Computed values

Q: What does GGA-PBEsol give for 8H-zinc monosulfide?
A: The cell volume per atom is 19 A^3/atom.
Experimentally, ZnS (P63mc) has a volume of 19.71 Å³/atom (8-layer polytype, diffraction).

Q: What does GGA-PBE give for Ti3Co3Si2Ge in P-6 (+1% biaxial strain in the (0001) plane)?
A: The cell volume per atom is 13 A^3/atom.